Computed values

| Formula | Space group | System | Method | Remark | Result | experimental value |
|---|---|---|---|---|---|---|
| Na$_{2}$SiGeH$_{6}$ | Pm, monoclinic | - | r2SCAN meta-GGA | - | Na-site bond length averaged over the 9 nearest neighbours 2.621 Å | - |
| InGa$_{6}$As$_{5}$Sb$_{2}$ | Imm2, orthorhombic | (001) biaxial strain, ε$_{∥}$ = +2%, ε$_{⊥}$ = 0 | HSE06 hybrid DFT | - | calculated band-gap energy 0.29 eV | - |
| V$_{3}$W | P4/mmm, tetragonal | - | DFT (PBEsol) | - | average DOS within approximately ±0.2 eV of the Fermi level 1.385 states/eV per atom; Fermi-surface average of v$_{F}$ 3.975 10⁵ m/s; direction-averaged Drude plasma frequency 7.620 eV; Drude ħω_p (ab-plane component) 7.546 eV; Drude ħω_p (c-axis component) 7.766 eV; orientationally averaged ρλ figure of merit 4.308 10⁻¹⁶ Ω m² | - |
| L10 NiPt | P4/mmm, tetragonal | - | DFT (PBEsol) | - | average DOS within approximately ±0.2 eV of the Fermi level 1.583 states/eV per atom; Fermi-surface average of v$_{F}$ 3.063 10⁵ m/s; spin polarisation in the vicinity of the Fermi level -37.31 %; largest atomic spin magnetic moment 0.633 μB | Ni0.5Pt0.5 (alloy, Fm-3m): ordered moment = 0.28 μB (for Ni, magnetic diffuse neutron scattering) |
| TiSiC$_{2}$ | P6$_{3}$mc, hexagonal | ε$_{biax}$ = -1.5% in the (10$\bar{1}$0) plane | r2SCAN meta-GGA | - | strain energy per atom 6.095 meV per atom; average in-plane normal stress (+ tensile, − compressive) -5.481 GPa | - |
| CdZn$_{3}$Hg$_{2}$S$_{5}$Se | Cm, monoclinic | at the lattice parameters of MgZn$_{3}$Hg$_{2}$S$_{5}$Se | DFT (PBEsol) | - | calculated E$_{g}$ (direct) 0.439 eV | - |
| GaAl$_{2}$B$_{2}$N$_{5}$ | Imm2, orthorhombic | - | DFT (PBEsol) | - | minimum optical phonon frequency ω$_{min}$ at the Γ point (imaginary modes negative) 158.3 cm-1; orientationally averaged electronic relative permittivity ε$_{r}$,∞ 5.023; lattice thermal conductivity at 300 K, averaged over x, y and z 77.19 W/m-K; lattice thermal conductivity (κ$_{xx}$ + κ$_{yy}$ + κ$_{zz}$)/3 at 300 K with one isotope per element 80.67 W/m-K; isotropically averaged refractive index n(λ → ∞) 2.241 | - |
| Ca2AsPS6 | R3 | - | rev-vdW-DF2 | - | atomic volume 24.0 Å³ per atom | - |
| Sn$_{2}$ZrS$_{3}$Te$_{3}$ | P3m1, trigonal | - | HSE12s | - | average DOS within approximately ±0.2 eV of the Fermi level 0.152 states/eV per atom | - |
| In$_{3}$AlP$_{2}$Sb$_{2}$ | P3m1, trigonal | - | MACE-MPA-0 (machine-learned potential) | - | C44 15.98 GPa; Poisson's ratio (Hill) 0.344; estimated Vickers hardness (empirical correlation) 2.841 GPa; polycrystalline longitudinal sound velocity 4.057 km/s; polycrystalline shear wave velocity 1.979 km/s; θ$_{D}$ from elastic constants 214.8 K | - |
| Pt2ZrTiS4Se4 | C2/m | - | BEEF-vdW | - | atomic volume 23.3 Å³ per atom | - |
| ZnGaAsS | R3m, rhombohedral | - | HSE06 hybrid DFT | - | calculated band-gap energy 1.89 eV | - |
| W$_{2}$Nb$_{2}$SSe$_{7}$ | P3m1, trigonal | - | r²SCAN+rVV10 | - | volumetric mass density 7.454 g cm⁻³; ⟨d$_{NN}$⟩ 2.543 Å; lattice parameter along the a axis 3.365 Å; c 25.86 Å; Nb-site bond length averaged over the 6 nearest neighbours 2.555 Å | - |
| WAg$_{2}$Cu | P4/mmm, tetragonal | - | DFT (PBEsol) | - | C44 84.28 GPa; Drude ħω_p (c-axis component) 4.341 eV; orientationally averaged ρλ figure of merit 9.519 10⁻¹⁶ Ω m²; ρλ figure of merit for basal-plane transport 8.004 10⁻¹⁶ Ω m²; ρ$_{0}$ × λ (∥ c) 15.31 10⁻¹⁶ Ω m²; Poisson's ratio (Hill) 0.359 | - |
| SbRh$_{3}$ | Pm$\bar{3}$m, cubic | ε$_{biax}$ = -2.4% in the (001) plane | SCAN | - | average DOS within approximately ±0.2 eV of the Fermi level 0.456 states/eV per atom; Fermi-surface average of v$_{F}$ 3.782 10⁵ m/s; strain energy per atom 23.70 meV per atom; average in-plane normal stress (+ tensile, − compressive) -9.541 GPa | - |
| CsO3Cl | P21/m | - | PBE0-1/3 | - | calculated band-gap energy 8.89 eV | - |
| α-AgGaO2 | R-3m | +2.25% shear strain between [1-100] and [11-20] | HSE06 hybrid DFT | - | calculated band-gap energy 2.03 eV | unstrained AgGaO2 (α, delafossite, R-3m): band gap = 2.38 eV |
| HfSnS$_{4}$ | C2/m, monoclinic | - | HSE06+D3(BJ) | without LO-TO splitting | highest-frequency Γ mode without LO–TO splitting 350 cm-1 | - |
| Sr$_{2}$GeSiN$_{4}$ | I$\bar{4}$, tetragonal | - | r2SCAN meta-GGA | - | atomic volume 13.8 Å³ per atom | - |
| LaLuTa$_{2}$O$_{8}$ | C2, monoclinic | - | HSE06+BSE | doubtful | binding energy E$_{b}$ of the lowest-energy direct exciton 0.921 eV; lowest bright exciton energy 5.368 eV; n at 589 nm including e–h interaction 2.177 | - |
| Sc$_{2}$AsPSe$_{6}$Te$_{2}$ | P1, triclinic | - | DFT (PBEsol) | - | volumetric mass density 4.744 g cm⁻³; ⟨d$_{NN}$⟩ 2.398 Å; lattice parameter along the a axis 5.561 Å; lattice parameter b 5.900 Å; c 9.891 Å; Sc-site bond length averaged over the 4 nearest neighbours 2.707 Å | - |
| Ta$_{4}$WTi | P4/mmm, tetragonal | - | DFT (PBEsol) | - | average DOS within approximately ±0.2 eV of the Fermi level 1.416 states/eV per atom; Hill-averaged shear modulus G$_{H}$ 52.25 GPa; E$_{VRH}$ 144.3 GPa; C11 268.8 GPa; C12 178.5 GPa; C13 165.1 GPa | - |
| BaAgZn$_{2}$Ga | Imm2, orthorhombic | 1 GPa | HSE06 hybrid DFT | - | average DOS within approximately ±0.2 eV of the Fermi level 0.358 states/eV per atom | - |
| NaBO2 | C2/c | on the lattice of AgBO2 | HSE06+D3 | - | minimum optical phonon frequency ω$_{min}$ at the Γ point (imaginary modes negative) 50.13 cm-1 | - |
| Cu$_{2}$Bi$_{2}$O$_{2}$SSe | P4mm, tetragonal | - | r2SCAN meta-GGA | doubtful: it includes the strain energy of another functional's geometry | enthalpy of formation -0.78 eV/atom | - |
| Hg$_{4}$BrCl$_{5}$I$_{2}$ | Fmm2, orthorhombic | - | r²SCAN+D3(BJ) | doubtful: the cell and its end members may not have kept one structure | energy relative to the composition-weighted average of Hg$_{2}$Br$_{3}$I and Hg$_{2}$Cl$_{3}$I in their Pmm2 forms 4.868 meV per atom | - |
| In3BN3P | P3m1 | -2% biaxial strain in the (11-20) plane | HISS | - | calculated E$_{g}$ (direct) 0.855 eV; strain energy per atom 12.12 meV per atom; average in-plane normal stress (+ tensile, − compressive) -6.740 GPa | - |
| V2ZnCu | P4mm | - | PET-MAD-S 1.6 (machine-learned potential) | - | enthalpy of formation 0.03 eV/atom | - |
| Ca$_{4}$Zr$_{3}$O$_{10}$ | I4/mmm, tetragonal | - | r2SCAN meta-GGA | - | minimum optical phonon frequency ω$_{min}$ at the Γ point (imaginary modes negative) -166.4 cm-1 | - |
| MgZnSn$_{2}$As$_{4}$ | Pc, monoclinic | - | PET-OMat-S (machine-learned potential) | without LO-TO splitting | highest-frequency Γ mode without LO–TO splitting 283 cm-1 | - |
| TiPtS$_{2}$Se$_{2}$ | P3m1, trigonal | -1% axial strain in the [1$\bar{1}$00] direction | rVV10 | - | atomic volume 21.2 Å³ per atom | - |
| ScIn$_{3}$Te$_{6}$ | R3, rhombohedral | - | DFT (PBEsol) | - | minimum optical phonon frequency ω$_{min}$ at the Γ point (imaginary modes negative) 37.74 cm-1 | - |